First-principles data

compound, symmetry, system, method, remark, result, lab value
Al2 Ga1 Ge1 Mn2, #99, (001) plane strained biaxially by -1.6%, MACE-MPA-0 (machine-learned potential), -, V/N 14.6 Å^3/atom, -
ordered Si0.5Ge0.5, #164, -, GFN1-xTB (tight binding), without LO-TO splitting, ω_max(Γ) 439 cm⁻¹, "Si0.5Ge0.5 (diamond-type random alloy, Fd-3m): highest zone-centre phonon 490 cm⁻¹ (film, 300 K, Raman scattering)"
Cu2 In1 O4 Sc1, #12, (010) plane strained biaxially by -4.5%, LDA, doubtful, direction-averaged hole mass m_h (harmonic mean) 1.763 m_e, -
Hf2 Zn1, #139, -, LDA, -, formation energy per atom -0.17 eV/atom, -
Cr1 Mo1 N2, #8, (100) plane strained biaxially by -1.2%, SevenNet-l3i5 (machine-learned potential), -, strain-induced change in total energy 4.560 meV atom⁻¹; mean in-plane normal stress in the tension-positive convention -6.430 GPa, -
Ge1 Pb4 Se1 Te4, #160, (0001) plane strained biaxially by +1.6%, GGA-PBE, doubtful: the gap is so narrow that the bands may be inverted, m_e* 0.47 m_e, -
Mo1 S4 Se4 W3, #156, (0001) plane strained biaxially by -2%, GFN1-xTB (tight binding), -, V/N 17.4 Å^3/atom, -
Bi2 Mg1 O6 Ti1, #148, (0001) plane strained biaxially by +1.5%, HSE, -, calculated minimum direct energy gap 3.723 eV, -